Simulation summary

Cs2LiOs2O6 (R-3) | SevenNet-l3i5 (machine-learned potential) (remark: doubtful: it relaxed to a cell whose proportions differ from the given one's by over 8%) | atomic volume 26.8 Å^3/atom
Mg3Sb2P4 (P-43m), (001) biaxial strain, ε = +1.2% | r²SCAN | atomic volume 25.8 Å^3/atom
In3AlO6 (Cm) | MACE-MPA-0 (machine-learned potential) | atomic volume 12.5 Å^3/atom
h-BN-type magnesium oxide, +1.5% [0001] uniaxial strain | LDA | atomic volume 10.8 Å^3/atom [experimental value: unstrained MgO (Fm-3m): volume = 9.35 Å³/atom (300 K, diffraction)]
Ir8GeSi7 (Cm) | PBEsol | atomic volume 14.2 Å^3/atom
Ca3Mn2O8 (R-3m) | PBEsol | atomic volume 12.2 Å^3/atom
YAlO3 (Imma), +1% biaxial strain in the (001) plane | MACE-MPA-0 (machine-learned potential) | atomic volume 10.6 Å^3/atom [experimental value: unstrained YAlO3 (P63/mmc): volume = 12.34 Å³/atom (diffraction)]
Mg2AsI (R3m) | PET-MAD-S 1.6 (machine-learned potential) | atomic volume 32.0 Å^3/atom
TiBi2S6 (Fdd2) | LDA (remark: doubtful: it relaxed to a cell whose proportions differ from the given one's by over 8%) | atomic volume 27.8 Å^3/atom
Y2CrMnO6 (P-6m2), (10-10) biaxial strain, ε = -2.4% | MACE-MPA-0 (machine-learned potential) | atomic volume 12.7 Å^3/atom
Ti8C5 (R-3m), external pressure of 8 GPa | PET-OMat-S (machine-learned potential) | atomic volume 11.9 Å^3/atom
ZrNiSn (P-62m) | PBE | atomic volume 18.1 Å^3/atom [experimental value: ZrNiSn (F-43m): volume = 19.04 Å³/atom (diffraction)]
CdSnO3 (Pnma), +1.5% uniaxial strain along [010] | PBE | atomic volume 12.8 Å^3/atom
Y2InAlN4 (P3m1) | PW91 | atomic volume 15.8 Å^3/atom
Au4InAgSn6 (P3m1) | PET-OMat-S (machine-learned potential) | atomic volume 24.8 Å^3/atom
zinc-blende gallium arsenide, (001) biaxial strain, ε = -2% | bond-order (force field) | atomic volume 22.2 Å^3/atom [experimental value: unstrained GaAs (F-43m): volume = 22.59 Å³/atom (diffraction)]
GeSi3 (Fmm2) | PBE | atomic volume 22.4 Å^3/atom
orthorhombic-II hafnium oxide | PBE | atomic volume 10.0 Å^3/atom [experimental value: HfO2 (P21/c): volume = 11.53 Å³/atom (diffraction)]
AgZn2GaO4 (P2/m) | PET-OMat-S (machine-learned potential) | atomic volume 11.8 Å^3/atom
Ba3PBi (P63/mmc) | PET-OMat-S (machine-learned potential) | atomic volume 42.8 Å^3/atom
ScBP2 (Amm2), at 8 GPa | PET-OMAD-S (machine-learned potential) | atomic volume 14.1 Å^3/atom
TiSiC2 (R3m), +0.8% [0001] uniaxial strain | PBE | atomic volume 11.9 Å^3/atom
NbW2MoSi8 (P2/m) | r²SCAN | atomic volume 13.7 Å^3/atom
In2Ga3YN6 (P3m1), -1.5% biaxial strain in the (0001) plane | PET-MAD-S 1.6+D3(BJ) (machine-learned potential) | atomic volume 13.5 Å^3/atom